Simulation summary

We ran DFT-PBEsol on FeIr₄Ni₄ (I4/mmm) (in the FeCo₄Ni₄ lattice) and found that its nearest-neighbor distance averaged over all atoms is 2.427 Å and its average Ir-site bond length (12 nearest neighbors) is 2.459 Å.
When Fr₃KBr₄ (Cmmm) (uniaxial strain ∥ [010]: -1.5%) is calculated with v2-sregTM (remark: doubtful), the hole effective mass m_h* harmonically averaged over directions is 1.405 m₀.
When MoSe2 (P-6m2) is calculated with DFT-PBEsol, the hole effective mass m_h* harmonically averaged over directions is 1.176 m₀. Measurements on MoSe2 (P63/mmc) find a hole mass of 0.6 m_e (monolayer, 80 K, micro-ARPES).
When Fe2PtNi9 (Cmmm) is calculated with MACE-MPA-0 (machine-learned potential), the volume is 11.5 Å3/atom.
We ran DFT-PBEsol on LiAlO₂ (P6₃/mmc) and found that its conduction-band effective mass is 0.46 m₀.
When Sb₄S₂TeSeCl₄ (Cm) is calculated with r²SCAN+D3(BJ), the formation energy per atom is -0.59 eV/atom.
We ran SevenNet-0 (machine-learned potential) on Ru7Pt (P4/mmm) and found that its volume is 14.2 Å3/atom.
When Na₉PTe₃ (Pm3̄m) is calculated with PBEsol+D3(BJ), the Hill-averaged Poisson ratio is 0.267, the longitudinal wave velocity of the polycrystalline aggregate is 3.953 km s⁻¹, the S-wave velocity of the polycrystalline material is 2.228 km s⁻¹ and the elastic-constant Debye temperature T_D is 247.3 K.
When CsRbSn2O3 (R-3m) (+2.4% shear strain between [1-100] and [0001]) is calculated with MACE-MPA-0+D3(BJ) (machine-learned potential), the strain-induced change in total energy is 0.455 meV/atom and the shear stress is 0.235 GPa.
We ran DFT-PBEsol on KLi₂LaCl₆ (R3) and found that its volume is 24.3 Å3/atom.
We ran DFT-HSE06 on MgAg₂GeTe₄ (I4̄2m) and found that its volume is 32.1 Å3/atom.
We ran DFT (LDA) on La₂NiO₄ (I4/mmm) and found that its net magnetization is 0.00 μB per atom.
We ran DFT-PBEsol on NiBi₂O₆ (P4₂/mnm) (FM) (remark: doubtful) and found that its volume is 12.6 Å3/atom.
We ran DFT-PBEsol on Mn₆FeGaC₂ (Fm3̄m) and found that its formation energy per atom is -0.03 eV/atom.
We ran DFT-PBEsol on rhombohedral BiAlO3 (R3c) (+2.4% uniaxial strain along [11-20]) and found that its strain-induced change in total energy is 4.193 meV/atom and its σ_uniaxial (tensile > 0) is 5.331 GPa.
When CoPd₅Si₃ (I4̄m2) is calculated with DFT-PBEsol, the crystallographic density D_x is 8.612 g/cm^3, the nearest-neighbor distance averaged over all atoms is 2.393 Å, the unit cell dimension a is 3.947 Å, the c is 16.72 Å and the average distance from the Pd site to its first coordination shell is 2.629 Å.
When V₂Pd₃Pt₃ (Pmmm) (in the Nb₂Pd₃Pt₃ lattice) is calculated with AM05, the D(E) averaged from about 0.2 eV below to about 0.2 eV above E_F is 0.952 states/eV per atom, the DOS spin polarization near E_F is 32.68 % and the largest local magnetic moment (spin contribution) is 0.675 μ_B.
When Ba₂Pd₃Bi₃ (Immm) is calculated with vdW-DF3-opt1 (remark: doubtful: it includes the strain energy of another functional's geometry), the formation energy per atom is -0.66 eV/atom.
When CsInBiH (P3m1) is calculated with MACE-MPA-0 (machine-learned potential), the volume is 34.0 Å3/atom.
When Cs2UO2Br4 (C2/m) is calculated with PBEsol+U, the calculated band gap is 2.68 eV.
We ran HISS on FePt₂Rh (I4̄m2) and found that its calculated band gap is 0.00 eV.
When TaCu₄Al₃ (P4/mmm) is calculated with DFT-r2SCAN (remark: doubtful), the crystallographic density D_x is 8.058 g/cm^3, the nearest-neighbor distance averaged over all atoms is 2.549 Å, the unit cell dimension a is 2.894 Å and the average Cu-site bond length (14 nearest neighbors) is 2.762 Å.
We ran r²SCAN+D3(BJ) on C₄H₆N₄O₃Se₂ (P1̄) (ε_biax = -2.4% in the (100) plane, all other strains zero) and found that its conduction-band effective mass is 2.89 m₀.
When AuAgCo₂In₂ (P3m1) is calculated with DFT-r2SCAN, the formation energy per atom is 0.14 eV/atom.
When Ba₂Ni₃P₃ (Immm) is calculated with MACE-MPA-0 (machine-learned potential), the softest optical mode frequency at q = 0 (negative if unstable) is 18.50 cm^-1.
When Cd2Sn3O8 (C2/m) is calculated with SevenNet-l3i5 (machine-learned potential), the formation energy per atom is -1.46 eV/atom.
We ran DFT (LDA) on NaAu₃TiTe₄ (P4̄3m) (remark: doubtful: it includes the strain energy of another functional's geometry) and found that its formation energy per atom is -0.37 eV/atom.
When UCu2P2O10 (C2/m) (+3% biaxial strain in the (010) plane) is calculated with PBEsol+U+D3(BJ), the largest local magnetic moment (spin contribution) is 0.607 μ_B.
We ran MS-B86bl on CdSiAs₂ (Amm2) and found that its D(E) averaged from about 0.4 eV below to about 0.4 eV above E_F is 0.239 states/eV per atom.
We ran DFT-PBEsol on LiHg₂AlSe₄ (I4̄) and found that its formation energy per atom is -0.63 eV/atom.
We ran Stillinger-Weber (force field) on Hg₃SeTe₂ (Cc) and found that its volume is 31.7 Å3/atom.
We ran rev-vdW-DF2 on ZrMo₂O₈ (P3̄m1) (pressure: 3 GPa) and found that its hole effective mass m_h* harmonically averaged over directions is 2.297 m₀.